Calculated properties

HSE06 gives GeSe2 (I-42d) (at 6 GPa) a lattice constant a of 5.273 Å, a lattice constant c of 9.974 Å, a density of 5.521 g/cm³, a mean distance to the nearest neighbour of 2.338 Å, a shortest distance from Se to its first shell of neighbours of 2.338 Å and a longest distance from Se to its first shell of neighbours of 2.338 Å. In the lab, GeSe2 (I-42d) at ambient pressure shows a = 5.731, c = 9.691 Å (powder X-ray diffraction). In the lab, GeSe2 (orthorhombic) at ambient pressure shows a density of 4.345 g/cm³.
PBEsol predicts that HfSn<sub>3</sub>O<sub>8</sub> (#65) has a lattice constant a of 6.759 Å, a lattice constant b of 6.779 Å, a lattice constant c of 6.428 Å, a density of 7.472 g/cm³, a mean distance to the nearest neighbour of 2.068 Å and a shortest distance from Hf to its first shell of neighbours of 2.072 Å.
HSE06 predicts that Sr<sub>2</sub>TeSe<sub>2</sub> (#139) (1 GPa) has a lattice constant a of 4.289 Å, a lattice constant c of 16.44 Å, a density of 5.059 g/cm³, a mean distance to the nearest neighbour of 2.926 Å, a shortest distance from Te to its first shell of neighbours of 2.815 Å and a longest distance from Te to its first shell of neighbours of 2.815 Å.
PBEsol gives Mg<sub>2</sub>MnN<sub>3</sub> (#2) (uniaxial [001] strain of -1%) a lattice constant a of 5.174 Å, a lattice constant b of 5.315 Å, a lattice constant c of 5.842 Å, a density of 3.460 g/cm³, a mean distance to the nearest neighbour of 1.843 Å and a shortest distance from N to its first shell of neighbours of 1.678 Å.
PBEsol predicts that AuPd4NiSn2 (Amm2) has a lattice constant a of 4.567 Å, a lattice constant b of 5.671 Å, a lattice constant c of 9.648 Å, a density of 12.21 g/cm³ and a mean distance to the nearest neighbour of 2.744 Å.
r²SCAN predicts that WFe<sub>3</sub>Si<sub>2</sub> (#123) (3 GPa) has a lattice constant a of 2.709 Å, a lattice constant c of 8.959 Å, a density of 10.29 g/cm³, a mean distance to the nearest neighbour of 2.376 Å, a shortest distance from W to its first shell of neighbours of 2.620 Å and a longest distance from W to its first shell of neighbours of 2.709 Å.
HSE06+D3 predicts that C<sub>18</sub>H<sub>12</sub>F<sub>4</sub> (#2) (uniaxial [010] strain of +2%) has a lattice constant a of 6.637 Å, a lattice constant b of 7.445 Å, a lattice constant c of 7.453 Å, a density of 1.463 g/cm³, a mean distance to the nearest neighbour of 1.165 Å and a shortest distance from C to its first shell of neighbours of 1.079 Å. Experiment gives C18H12F4 (P-1) a = 6.752, b = 7.414, c = 7.515 Å (single crystal, 183 K, single-crystal X-ray diffraction, on the paper's own axes).
r²SCAN predicts that Sc4SnGeSe2 (P2/m) has a lattice constant a of 6.852 Å, a lattice constant b of 3.918 Å, a lattice constant c of 6.951 Å, a density of 4.979 g/cm³, a mean distance to the nearest neighbour of 2.775 Å and a β of the conventional cell of 109.0 °.
r²SCAN gives RhCo3Al4 (P4/mmm) a lattice constant a of 2.868 Å, a lattice constant c of 11.44 Å, a density of 6.845 g/cm³ and a mean distance to the nearest neighbour of 2.469 Å.
r²SCAN predicts that FePd<sub>8</sub> (#139) (magnetic ordering: ferromagnetic) has a lattice constant a of 8.262 Å, a lattice constant c of 3.884 Å, a density of 11.37 g/cm³ and a mean distance to the nearest neighbour of 2.708 Å.
r²SCAN+rVV10 gives SnC<sub>2</sub>O<sub>4</sub> (#15) (-0.5% isotropic strain within the (001) plane) a lattice constant a of 10.20 Å, a lattice constant b of 5.365 Å, a lattice constant c of 8.088 Å, a density of 3.748 g/cm³, a mean distance to the nearest neighbour of 1.398 Å and a shortest distance from Sn to its first shell of neighbours of 2.245 Å. Experiment gives SnC2O4 (C2/c) a = 10.35, b = 5.49, c = 8.21 Å (powder X-ray diffraction, on the paper's own axes).
r²SCAN gives Sc<sub>5</sub>Ge<sub>3</sub> (#193) (+3% isotropic strain within the (0001) plane) a lattice constant a of 8.174 Å, a lattice constant c of 5.826 Å, a density of 4.361 g/cm³, a mean distance to the nearest neighbour of 2.818 Å, a shortest distance from Ge to its first shell of neighbours of 2.786 Å and a longest distance from Ge to its first shell of neighbours of 3.426 Å. As measured, unstrained Sc5Ge3 (hexagonal, P63/mcm) has a = 7.94, c = 5.88 Å.
r²SCAN gives In<sub>3</sub>Ga<sub>2</sub>Sb<sub>5</sub> (#119) a lattice constant a of 4.517 Å, a lattice constant c of 32.00 Å, a density of 5.558 g/cm³ and a mean distance to the nearest neighbour of 2.744 Å.
r²SCAN predicts that AgCd<sub>2</sub>GaSe<sub>4</sub> (#8) (+2% isotropic strain within the (010) plane) has a lattice constant a of 15.75 Å, a lattice constant b of 4.113 Å, a lattice constant c of 7.557 Å, a density of 5.424 g/cm³, a mean distance to the nearest neighbour of 2.525 Å and a shortest distance from Ga to its first shell of neighbours of 2.389 Å. In the lab, unstrained AgCd2GaSe4 (orthorhombic wurtzite superstructure) shows a density of 5.763 g/cm³ (calculated from lattice parameters).
rVV10 gives O (#63) (P-1 before relaxation) (remark: doubtful) a lattice constant a of 7.486 Å and a lattice constant b of 4.063 Å.
r²SCAN predicts that B2Al5P7 (R3m) (at 6 GPa) has a lattice constant a of 3.613 Å, a lattice constant c of 63.39 Å, a density of 2.596 g/cm³, a mean distance to the nearest neighbour of 2.164 Å, a shortest distance from P to its first shell of neighbours of 1.950 Å and a longest distance from P to its first shell of neighbours of 2.326 Å.